1. In2IBr [C2/m]: r²SCAN (remark: doubtful: it includes the strain energy of another functional's geometry) heat of formation -0.69 eV per atom
2. Ni8AgAu [P2/m]: r²SCAN theoretical E_gap 0.00 eV
3. BeCd2ZnSe4 [R3m], on the lattice of BeCd2ZnS4: r²SCAN theoretical E_gap 1.75 eV
4. M-yttrium tantalate, at 3 GPa: HSE theoretical E_gap 5.74 eV; vs experimental value: YTaO4 (C2/c) at ambient pressure: optical gap = 5.0 eV (single crystal, absorption edge from Tauc plots of polarized transmittance)
5. iridium monoboride [P4/nmm]: HSEsol V/N 10.4 Å3/atom
6. In3Al2NSb4 [R3m]: PET-OMAD-S (machine-learned potential) V/N 28.0 Å3/atom
7. Ba4Sr2ZrO8 [I4/mmm]: rigid-ion Morse (force field) B_0 60 GPa
8. Cs2K2H3Br [Pmmm]: LDA CBM effective mass 0.77 m₀
9. LaIn2 [Fd-3m]: HSE electronic DOS in a window of about ±0.2 eV centered on the Fermi energy 0.495 states/eV per atom
10. InGaB2N4 [Amm2], +1.2% uniaxial strain along [010]: DD-RSH-CAM theoretical minimum direct energy gap 3.508 eV
11. Zr4CN3 [Pm]: GGA-PBEsol θ_D^el 360.9 K
12. HfZrSnSe6 [R3]: PET-MAD-S 1.6 (machine-learned potential) (remark: doubtful: it includes the strain energy of another functional's geometry) heat of formation -1.14 eV per atom
13. BaCa2Zn3O3S3 [R3]: HSE V/N 18.6 Å3/atom
14. Zr2N [I4_1/amd]: HSE12s theoretical E_gap 0.00 eV
15. alpha-strontium uranate: r²SCAN theoretical E_gap 2.30 eV
16. Cu2HgSnS4 [I-42m], +1% uniaxial strain along [110]: GGA-PBEsol E(ε) − E(0) 0.478 meV atom⁻¹, longitudinal stress in uniaxial tension (+) or compression (−) 0.742 GPa